Calculated properties

[DFT-PBEsol] EuAuGe (P-6m2) (remark: doubtful: differences from other cells or methods may come from unequal k-meshes, smearings or other settings; without LO-TO splitting): maximum zone-center phonon frequency (no LO-TO splitting) = 181 cm-1
[DFT (LDA)] InSbSSe2 (P3m1): computed Eg (direct) = 0.482 eV
[DFT (LDA)] ordered K0.5Na0.5TlI2 (P2/m), uniaxial strain ε = +3% along [100]: computed bandgap = 2.52 eV
[HISS] AgZnVO4 (I-4), -0.8% biaxial strain in the (100) plane: computed Eg (direct) = 4.853 eV, energy relative to the unstrained structure = 0.486 meV per atom, mean in-plane stress (negative in compression) = -0.633 GPa
[DFT-r2SCAN] BaCuO2 (Cmcm): ρ_calc = 5.969 g/cm³, nearest-neighbor distance averaged over all atoms = 2.156 angstrom, lattice constant a = 5.884 angstrom, unit cell dimension b = 9.267 angstrom, unit cell dimension c = 4.752 angstrom, mean distance between the copper site and the 4 closest atoms = 1.960 angstrom
[BLYP] Na2TiF6 (P-62m): conduction-band effective mass = 2.82 m0
[DFT-r2SCAN] Sc5AlN6 (Pmmm): formation enthalpy = -2.01 eV/atom
[DFT-PBEsol] AlB2-type HfB2 (P6/mmm) (remark: without LO-TO splitting): maximum zone-center phonon frequency (no LO-TO splitting) = 821 cm-1
[DFT-HSE06] TaPt3 (Pm-3m): density of states N(E) averaged over approximately EF ± 0.2 eV = 0.972 states/eV per atom, ⟨vF⟩ = 3.160 10⁵ m/s
[DFT-HSE06] VPd7 (I4/mmm), [110] axis strained by +2%, remaining dimensions unchanged: density of states N(E) averaged over approximately EF ± 0.2 eV = 0.427 states/eV per atom, energy relative to the unstrained structure = 5.168 meV per atom, uniaxial stress (tension positive) = 5.413 GPa
[DFT-HSE06] MgPb2SSe2 (P-3m1): computed Eg (direct) = 1.153 eV
[DFT-PBEsol] Zr2TiSn (P4/mmm): formation enthalpy = -0.38 eV/atom
[DFT-PBEsol] Na2TiCrTe4 (P2/m) (remark: doubtful): density of states N(E) averaged over approximately EF ± 0.2 eV = 0.424 states/eV per atom
[DFT-r2SCAN] K2BaTa2O7 (I4/mmm), at p = 16 GPa: lowest q = 0 optical phonon frequency ν_opt (minus sign if imaginary) = 74.59 cm-1
[optB88-vdW] ordered WTe0.25Se1.75 (Cm) (remark: doubtful: it includes the strain energy of another functional's geometry): mixing energy relative to WSe2 and WTe2 in the P63/mmc structure = 11.12 meV per atom
[DFT-PBEsol] Cs2Li3I5 (C2/m), at 8 GPa: computed bandgap = 3.14 eV
[DFT-r2SCAN] CsLaO2 (R-3m): conduction-band effective mass = 0.53 m0
[r²SCAN+D3(BJ)] Al2NP (R3m): formation enthalpy = -0.84 eV/atom
[DFT-PBEsol] SiN2 (Pa-3): K0 = 339 GPa; vs measured: bulk modulus = 354 GPa
[rSCAN] Pb2Ag2SeTeF2 (P4mm) (remark: doubtful: it includes the strain energy of another functional's geometry): formation enthalpy = -1.12 eV/atom
[BLYP] beta-SnTe, uniaxial strain ε = +2% along [110]: atomic volume = 36.2 Å³ per atom; vs measured: unstrained SnTe (Fm-3m): volume = 31.45 Å³/atom (diffraction)
[DFT-PBEsol] PbSnSSe (Cm) (remark: doubtful): conduction-band effective mass = 0.19 m0
[PET-OMat-S (machine-learned potential)] ordered Ga0.5Al0.5P (P-4m2), (110) in-plane biaxial strain of -1.6%: average κL at 300 K = 39.75 W/mK, in-plane (⊥ c) lattice thermal conductivity at 300 K = 45.02 W/mK, lattice contribution to the c-axis thermal conductivity at 300 K = 29.20 W/mK, average lattice thermal conductivity of the isotopically pure crystal at 300 K = 40.83 W/mK
[DFT-r2SCAN] monoclinic WO3 (P2_1/c), uniaxial strain ε = -1% along [100]: maximum first-shell W–neighbour separation r_max = 2.150 angstrom, average lateral strain = 1.742 %